Computed values

[GGA-PBEsol] In1 Sc2 Se1 [R3m]: a-axis length = 3.599 Å, unit-cell parameter c = 23.33 Å, crystallographic density D_x = 5.401 g/cm³, avg. NN distance r_NN = 2.739 Å
[HSE06 hybrid DFT] Nb5Pt [Cmmm]: average volume per atom = 17.2 Å^3/atom
[r2SCAN+D3(BJ)] ordered GeS0.5Se1.5 [Pm]: avg. NN distance at the Ge site (6 neighbors) = 2.516 Å
[r2SCAN+SOC] ZrS (zirconium monosulfide) [Cmcm]: average volume per atom = 17.7 Å^3/atom; vs expt.: ZrS (P4/nmm): volume = 19.88 Å³/atom (diffraction)
[r2SCAN+rVV10] Cu5 Mg1 [P6/mmm]: formation energy = 0.01 eV per atom
[PET-OMat-S (machine-learned potential)] LaNi3Cu2 [P6/mmm], -2.4% biaxial strain in the (0001) plane (remark: without LO-TO splitting): highest phonon wavenumber at q = 0 (without LO–TO splitting) = 286 cm-1
[PET-OMAD-S (machine-learned potential)] B1 Mg1 Rh3 [P63/mmc]: G_Hill = 72.87 GPa, Hill-averaged Young's modulus = 192.7 GPa, single-crystal elastic constant C11 = 312.8 GPa, single-crystal elastic constant C12 = 146.0 GPa, single-crystal elastic constant C13 = 120.3 GPa, single-crystal elastic constant C33 = 247.3 GPa
[r2SCAN meta-GGA] Au1 Sr2 Zn1 [R3m]: formation energy = -0.50 eV per atom
[PBEsol+D3(BJ)] Ag1 Ca1 Cs1 H4 [I4mm]: formation energy = 0.01 eV per atom
[r2SCAN meta-GGA] Ge1 La2 Rh3 [R-3m]: formation energy = -0.88 eV per atom
[GGA-PBEsol] In1 Pd1 Ti1 [Cmcm], keeping the HfPdIn lattice: calculated energy band gap = 0.00 eV
[r2SCAN+rVV10] Ca4 N1 Sb1 Te1 [Cmcm]: average volume per atom = 25.7 Å^3/atom